Computed values

crystal; symmetry; theory; result; expt.
tetragonal γ-lithium metaaluminate; -; hybrid DFT (HSE06); theoretical lowest direct bandgap 6.55 eV; -
chalcopyrite ZnGeAs2; I-42d; r²SCAN+rVV10; theoretical lowest direct bandgap 0.67 eV; band gap 1.15 eV (chalcopyrite, at Γ)
Sr3(BO3)2; R-3c; hybrid DFT (HSE06); theoretical lowest direct bandgap 6.32 eV; -
ordered Mg0.2Cd0.8Te; I-4m2, #119; hybrid DFT (HSE06); theoretical lowest direct bandgap 1.85 eV; -
MnPdO4; P2_1/c, #14; hybrid DFT (HSE06); "theoretical lowest direct bandgap 1.52 eV; theoretical electronic band gap Eg with SOC included 1.52 eV"; -
tetragonal lanthanum vanadate; -; hybrid DFT (HSE06); "theoretical lowest direct bandgap 4.60 eV; theoretical electronic band gap Eg with SOC included 4.58 eV"; LaVO4 (P21/c): optical gap 3.4 eV (roughly, from a Tauc plot that assumes an indirect gap, at room temperature, by diffuse reflectance, on a polycrystal)
ordered Mg0.5Zn0.5S; P-4m2, #115; B3LYP; "theoretical lowest direct bandgap 3.95 eV; mass density 2.90 g/cm^3; decomposition energy (negative if stable) 13 meV/atom"; -
Hf3Ni3Sb4; I-43d, #220; hybrid DFT (HSE06); "theoretical lowest direct bandgap 0.98 eV; theoretical electronic band gap Eg with SOC included 0.71 eV"; -